Simulation summary

crystal & space group & case & measured & functional & result \\
\hline
trigonal BiSbS2 & P3m1 & under biaxial strain of +1.2% in the (0001) plane & - & PBE+D3(BJ) & lattice constant a 4.099 Å; lattice constant c 21.37 Å; density 6.326 g/cm³; mean distance to the nearest neighbour 2.794 Å; shortest distance from S to its first shell of neighbours 2.725 Å; longest distance from S to its first shell of neighbours 2.993 Å \\
cubic ZrLu3S4 & Pm-3m & - & - & r2SCAN & lattice constant a 5.330 Å; density 8.161 g/cm³; mean distance to the nearest neighbour 2.665 Å \\
Sn2TiSe6 & - & 2D form, uniaxial Δa/a0 = -1.5%, with a the shortest lattice vector & - & PBE & lattice constant a 3.659 Å; lattice constant b 20.10 Å; mean distance to the nearest neighbour 2.639 Å; height between the outermost atoms 3.265 Å; shortest distance from Sn to its first shell of neighbours 2.692 Å; longest distance from Sn to its first shell of neighbours 2.781 Å \\
Gd2Cu3Ga5 & Ibam & - & - & PBE+U & lattice constant a 10.33 Å; lattice constant b 11.77 Å; lattice constant c 5.900 Å \\
Eu3Ga2As4 & C2/c & - & - & PBE+U & lattice constant a 13.53 Å; lattice constant b 10.54 Å; lattice constant c 6.822 Å; β of the conventional cell 91.00 ° \\
In3Ga5Te3Se5 & P3m1 & -3% biaxial strain in the (0001) plane & - & PBE+D3(BJ) & lattice constant a 3.859 Å; lattice constant c 33.52 Å; density 5.647 g/cm³; mean distance to the nearest neighbour 2.569 Å; shortest distance from Se to its first shell of neighbours 2.502 Å; longest distance from Se to its first shell of neighbours 2.627 Å \\
monoclinic Sn4AuIn4Cu & C2 & under biaxial strain of +0.75% in the (001) plane & - & PBEsol & lattice constant a 6.510 Å; lattice constant b 11.74 Å; lattice constant c 6.235 Å; density 8.323 g/cm³; mean distance to the nearest neighbour 2.756 Å; shortest distance from Au to its first shell of neighbours 2.812 Å \\
Ta4Ni2C & Fd-3m & - & a = 11.61 Å (eta (filled Ti2Ni type)) & PBE & lattice constant a 11.68 Å \\
HfMo3N4 & P-3m1 & - & - & r2SCAN & lattice constant a 2.902 Å; lattice constant c 11.44 Å; density 10.40 g/cm³; mean distance to the nearest neighbour 2.195 Å; shortest distance from Mo to its first shell of neighbours 2.181 Å; longest distance from Mo to its first shell of neighbours 2.196 Å \\
NbTiSiGe & Pmmm & at 10 GPa & - & PBE & lattice constant a 3.574 Å; lattice constant b 3.758 Å; lattice constant c 4.462 Å; density 6.691 g/cm³; mean distance to the nearest neighbour 2.593 Å; shortest distance from Ti to its first shell of neighbours 2.593 Å \\
trigonal ordered AlTe0.25Se0.5S0.25 & P3m1 & -1.6% [1-100] uniaxial strain & - & PBE+D3(BJ) & lattice constant a 3.729 Å; lattice constant c 16.40 Å; density 3.543 g/cm³; mean distance to the nearest neighbour 2.460 Å; shortest distance from Te to its first shell of neighbours 2.597 Å; longest distance from Te to its first shell of neighbours 2.602 Å \\
hexagonal Mo2HfN3 & P-6m2 & - & - & PBEsol & lattice constant a 2.904 Å; lattice constant c 17.05 Å; density 11.00 g/cm³; mean distance to the nearest neighbour 2.188 Å \\
BaAl4 & I4/mmm & +1.5% biaxial strain in the (001) plane & unstrained BaAl4 (I4/mmm): density = 3.54 g/cm³ (X-ray density); unstrained BaAl4 (body-centred tetragonal, I4/mmm): a = 4.54, c = 11.16 Å & r2SCAN & lattice constant a 4.636 Å; lattice constant c 11.21 Å; density 3.381 g/cm³; mean distance to the nearest neighbour 2.880 Å; shortest distance from Ba to its first shell of neighbours 3.543 Å; longest distance from Ba to its first shell of neighbours 3.637 Å \\
tetragonal ordered Zr0.75Ti0.25O2 & P-4m2 & at 7.5 GPa & - & PBEsol & lattice constant a 3.498 Å; lattice constant c 10.13 Å; density 6.022 g/cm³; mean distance to the nearest neighbour 2.022 Å; shortest distance from Ti to its first shell of neighbours 1.977 Å; longest distance from Ti to its first shell of neighbours 1.977 Å \\
cubic ordered Sn0.5Ge2.5N4 & F-43m & - & - & PBE & lattice constant a 8.466 Å; density 6.502 g/cm³; mean distance to the nearest neighbour 1.986 Å; shortest distance from Sn to its first shell of neighbours 2.038 Å; longest distance from Sn to its first shell of neighbours 2.038 Å \\
orthorhombic PtSi & Pnma & under biaxial strain of -3% in the (001) plane & PtSi (Pnma): a = 5.61, b = 3.6, c = 5.95 Å (powder, X-ray diffraction, on the paper's own axes); unstrained PtSi (MnP type, Pnma): density = 12.394 g/cm³ (X-ray density) & PBEsol & lattice constant a 5.418 Å; lattice constant b 3.499 Å; lattice constant c 6.105 Å; density 12.81 g/cm³; mean distance to the nearest neighbour 2.409 Å; shortest distance from Si to its first shell of neighbours 2.409 Å \\